Simulation summary

Mo<sub>2</sub>Y<sub>2</sub>O<sub>7</sub> (space group I4<sub>1</sub>/a) was studied in r2SCAN+U, where its atomic volume equals 12 Å3/atom. In experiments on Mo2Y2O7 (Fd-3m), the volume is 12.17 Å³/atom (diffraction).
Ti2TaO2N (space group Amm2) was studied in r²SCAN, where its atomic volume equals 11 Å3/atom.
Within HSE, Co<sub>2</sub>Mg<sub>7</sub>O<sub>9</sub> (space group Cmmm) is found to have an atomic volume of 9 Å3/atom.
SnCdS<sub>2</sub> (space group Pnma) was studied in r²SCAN, where its atomic volume equals 26 Å3/atom.
Within r²SCAN, ordered In<sub>1.5</sub>Ga<sub>0.5</sub>O<sub>3</sub> (space group R3) is found to have an atomic volume of 12 Å3/atom.
LuLi<sub>3</sub>Cl<sub>6</sub> (space group C2) was studied in r²SCAN, where its atomic volume equals 22 Å3/atom.
Within r²SCAN, Ti<sub>2</sub>MgCN<sub>2</sub> (space group P-3m1) is found to have an atomic volume of 10 Å3/atom.
Within r²SCAN, Ir32ZnAl31 (space group R3m) is found to have an atomic volume of 14 Å3/atom.
Os<sub>2</sub>Re<sub>2</sub>ZrY (space group Cmc2<sub>1</sub>) was studied in r²SCAN, where its atomic volume equals 18 Å3/atom.
Y5GaTe4 (space group I4/m) was studied in r2SCAN+rVV10, where its atomic volume equals 28 Å3/atom.
Rh (space group Amm2) was studied in r²SCAN, where its atomic volume equals 15 Å3/atom. Experiment gives Rh (Fm-3m) a volume of 13.75 Å³/atom (diffraction).
LiSiB<sub>6</sub> (space group Cmce) was studied in r2SCAN+rVV10, where its atomic volume equals 9 Å3/atom.
SrNb2O6 (space group P-31m) was studied in r²SCAN, where its atomic volume equals 14 Å3/atom. As measured, SrNb2O6 (P21/c) has a volume of 13.18 Å³/atom (diffraction).
Al<sub>8</sub>ZnPt<sub>4</sub>Ni<sub>6</sub>Ti (space group I-4) was studied in GGA-PBEsol, where its atomic volume equals 13 Å3/atom.
SnMg<sub>22</sub>Te<sub>24</sub> (space group Amm2) was studied in r²SCAN, where its atomic volume equals 34 Å3/atom.
Zr16Cd5Ga5N8 (space group R3m) was studied in r²SCAN, where its atomic volume equals 17 Å3/atom.